DFT results

Q: What does r²SCAN+U+rVV10 give for MnAl2O4 spinel in Fd-3m?
A: The shear modulus is 84 GPa and the Young's modulus is 221 GPa.
In the lab, MnAl2O4 (Fd-3m) shows a shear modulus of 88.7 GPa (single crystal, Brillouin scattering).

Q: What does r2SCAN meta-GGA give for Y5Ge3 in P63/mcm, no. 193?
A: The shear modulus is 55 GPa and the Young's modulus is 133 GPa.